{"compound": "NiAs-type ScTe", "space_group": "P63/mmc", "method": "r2SCAN meta-GGA", "volume [Å³/atom]": 25.7}
{"compound": "Ti2Ta2Ru3Cu", "space_group": "R3m", "method": "DFT (PBEsol)", "volume [Å³/atom]": 14.8}
{"compound": "V2MnGeN", "space_group": "I4/mcm", "method": "DFT (PBEsol)", "volume [Å³/atom]": 11.5}
{"compound": "MgLa6Sn", "space_group": "P4/mmm", "method": "r2SCAN meta-GGA", "volume [Å³/atom]": 33.0}
{"compound": "cadmium metagermanate perovskite", "method": "r2SCAN+D3(BJ)-ATM", "volume [Å³/atom]": 10.2, "experiment": "CdGeO3 (C2/c): volume 12.98 Å³/atom (diffraction)"}
{"compound": "Mn2PtAg", "space_group": "F222", "method": "SevenNet-l3i5 (machine-learned potential)", "volume [Å³/atom]": 15.3}
{"compound": "ordered Hf0.75Ti0.25Se2", "space_group": "P-3m1", "method": "optPBE-vdW", "volume [Å³/atom]": 25.5}
{"compound": "rutile-type ZrO2", "space_group": "P42/mnm", "method": "DFT (PBEsol)", "volume [Å³/atom]": 12.7, "experiment": "ZrO2 (P21/c): volume 11.73 Å³/atom (298 K, diffraction)"}
{"compound": "Sr2Bi2NiTe2O12", "space_group": "R-3", "method": "DFT (PBEsol)", "volume [Å³/atom]": 12.7}
{"compound": "BeCdSnSiP4", "space_group": "I-4", "method": "r2SCAN meta-GGA", "volume [Å³/atom]": 20.7}
{"compound": "HgMoNiIr", "space_group": "I4/mmm", "method": "DFT-LDA", "volume [Å³/atom]": 14.2}
{"compound": "Ta2Au", "space_group": "I4/mcm", "method": "DFT (PBEsol)", "volume [Å³/atom]": 18.0}
{"compound": "Ba2H2BrCl3", "space_group": "Pm", "method": "PET-MAD-S 1.6 (machine-learned potential)", "volume [Å³/atom]": 26.0}
{"compound": "Zr3Ni4Ge2Si2", "space_group": "Immm", "method": "r2SCAN+rVV10", "volume [Å³/atom]": 14.4}
{"compound": "CuRu4Ni3", "space_group": "P2/m", "method": "HSE06 hybrid DFT", "volume [Å³/atom]": 12.2}
{"compound": "ZrTaC2", "space_group": "Pmmn", "method": "MACE-MPA-0 (machine-learned potential)", "volume [Å³/atom]": 12.0}
{"compound": "SrYPb6", "space_group": "Fm-3m", "method": "PET-OMAD-S (machine-learned potential)", "volume [Å³/atom]": 28.9}
{"compound": "Hf4Zr4MoW3Ir4", "space_group": "P-43m", "method": "r2SCAN+SOC", "volume [Å³/atom]": 17.8}
{"compound": "Ti2NbC", "space_group": "C2/m", "method": "PET-OMat-S (machine-learned potential)", "volume [Å³/atom]": 14.4}
{"compound": "Pt4NiGa", "space_group": "Cmmm", "method": "DFT (PBEsol)", "volume [Å³/atom]": 14.0}
{"compound": "ordered Rb2K4Sb0.5As0.5Bi", "space_group": "Imm2", "method": "HSE06 hybrid DFT", "volume [Å³/atom]": 45.6}
{"compound": "La5IrGa2", "space_group": "Pbam", "method": "r2SCAN meta-GGA", "volume [Å³/atom]": 29.8}
{"compound": "Zr5Ni2", "space_group": "C2/c", "method": "r2SCAN+rVV10", "volume [Å³/atom]": 19.8}
{"compound": "A15 Zr3Au", "method": "OFR2", "volume [Å³/atom]": 20.5, "experiment": "volume 20.64 Å³/atom (diffraction)"}
{"compound": "silver aluminium diselenide", "space_group": "P-4m2", "method": "DFT-LDA", "volume [Å³/atom]": 23.4, "experiment": "AgAlSe2 (I-42d): volume 23.83 Å³/atom (diffraction)"}
{"compound": "Nb4AlGeC2", "space_group": "P-6m2", "method": "DFT (PBEsol)", "volume [Å³/atom]": 14.2}
{"compound": "CsLaSnF6", "space_group": "P321", "method": "PET-MAD-S 1.6 (machine-learned potential)", "volume [Å³/atom]": 17.5}
{"compound": "CoNiCu2", "space_group": "P-6m2", "method": "r2SCAN meta-GGA", "volume [Å³/atom]": 11.1}
{"compound": "MgYPt2Si2", "space_group": "P-3m1", "method": "DFT (PBEsol)", "volume [Å³/atom]": 17.1}
{"compound": "Sr3Ca3Zn4Ga2", "space_group": "P3m1", "method": "r2SCAN meta-GGA", "volume [Å³/atom]": 26.8}
{"compound": "PtNb2S4Se2", "space_group": "C2/m", "method": "r2SCAN+D3(BJ)", "volume [Å³/atom]": 20.1}
{"compound": "Ca4Pd3PtIn2", "space_group": "P1", "method": "r2SCAN meta-GGA", "volume [Å³/atom]": 22.8}